DFT results

With DFT-PBE, we obtain for platinum silicide (space group Pm$\bar{3}$m, cubic) (under 12 GPa pressure) an atomic volume of 14 Å³/atom. In experiments on PtSi (Pnma) at ambient pressure, the volume is 14.79 Å³/atom (diffraction). Calculations on bcc tin (space group Im$\bar{3}$m, cubic) with GFN1-xTB (tight binding) yield an atomic volume of 20 Å³/atom. Measurements on Sn (I41/amd) find a volume of 27.06 Å³/atom (298 K, diffraction). Calculations on klockmannite CuSe (space group P63/mmc) (started as P63/mmc) with PBE+D3(BJ) yield an enthalpy of formation of -0.1 eV per atom. In the lab, it shows a formation enthalpy of -39.5 kJ/mol (α, 298.15 K, direct synthesis calorimetry). With PBEsol+D3(BJ), we obtain for ordered Ga$_{0.5}$In$_{0.5}$As$_{0.5}$Sb$_{0.5}$ (space group R3m, rhombohedral) (+1.5% uniaxial strain parallel to [0001]) an atomic volume of 28 Å³/atom. With DFT (LDA), we obtain for ordered Mg$_{0.75}$Zn$_{0.25}$S (space group C2/m, monoclinic) a calculated E$_{g}$^dir of 1.754 eV. With DFT (LDA), we obtain for ScYN2 (space group P4/mmm) a stiffness matrix element C44 of 145.2 GPa, a Poisson's ratio from the Hill-averaged bulk and shear moduli of 0.199, a longitudinal wave speed c$_{L}$ in a polycrystal of 8.584 km s⁻¹, an aggregate shear-wave velocity V$_{S}$ of 5.264 km s⁻¹ and a θ$_{D}$ from elastic constants of 743.7 K. Calculations on manganite (HMnO$_{2}$) (under 8 GPa pressure) with DFT-HSE06 yield a calculated energy gap of 2.9 eV. Calculations on YTaO4 (space group P-4m2) with DFT-r2SCAN yield an atomic volume of 11 Å³/atom. As measured, YTaO4 (P2/c) has a volume of 12.25 Å³/atom (diffraction).